Q: What does r2SCAN give for MoNbS₃Se (P3m1, no. 156) (pressure: 6 GPa)?
A: The calculated VBM–CBM gap is 0.0 eV.

Q: What does PBE give for InGa5P5As (P3m1) (+1% uniaxial strain along [0001])?
A: The calculated VBM–CBM gap is 0.6 eV.

Task: estimate the PBEsol result for a free-standing 2D crystal of HfSTe.
Answer: calculated VBM–CBM gap 0.0 eV

Task: estimate the r2SCAN result for TaSbO5 (P2/m) (remark: doubtful).
Answer: calculated VBM–CBM gap 1.5 eV

Task: estimate the HSE06@PBE result for ClH (I4mm, no. 107).
Answer: calculated VBM–CBM gap 6.7 eV

Q: What does PBEsol0 give for Ba₂O₆SnTi (P4/mmm, no. 123) ((001) biaxial strain, ε = +1%)?
A: The calculated VBM–CBM gap is 4.0 eV.

Task: estimate the PBE result for WC-type MoP (+3.6% (0001) biaxial strain, out-of-plane dimension fixed).
Answer: calculated VBM–CBM gap 0.0 eV
As measured, unstrained MoP (P-6m2) has a band gap of 0 eV (a metal, no gap).

Q: What does HSE06@PBE give for O₅SnW (Pm, no. 6) (+1.5% shear, axes [001] and [010]) (remark: doubtful: the cells may differ in a second way, such as a distortion that only some of them made, so their differences needn't come from the stated change)?
A: The calculated VBM–CBM gap is 2.4 eV.

Task: estimate the WC result for AlAsGaSb (P3m1, no. 156) (+0.8% [0001] uniaxial strain) (remark: doubtful: the gap is so narrow that the bands may be crossed or inverted).
Answer: calculated VBM–CBM gap 0.1 eV

Q: What does r2SCAN give for Ga3Al3N4Sb2 (P3m1) (on the lattice of In3Al3N4Sb2)?
A: The calculated VBM–CBM gap is 0.0 eV.

Task: estimate the LDA result for MnRuAs (P-62m) (at 1.5 GPa).
Answer: calculated VBM–CBM gap 0.0 eV

Task: estimate the PBE+D3 result for In3GaP2As2 (P-4m2) (remark: doubtful: the gap is so narrow that the bands may be crossed or inverted).
Answer: calculated VBM–CBM gap 0.1 eV

Task: estimate the PBEsol result for AlLuO₃ (P6₃/mmc, no. 194).
Answer: calculated VBM–CBM gap 3.4 eV

Task: estimate the PBEsol result for Cu₂GaO₄Sc (P3̄m1, no. 164) (-0.8% [0001] uniaxial strain).
Answer: calculated VBM–CBM gap 1.1 eV

Task: estimate the PBE0 result for Li₂O₂Pb (C2/c, no. 15).
Answer: calculated VBM–CBM gap 4.1 eV

Q: What does PBE give for AgLaPb₅ (P4/mmm, no. 123) ((001) biaxial strain, ε = +0.75%)?
A: The calculated VBM–CBM gap is 0.0 eV.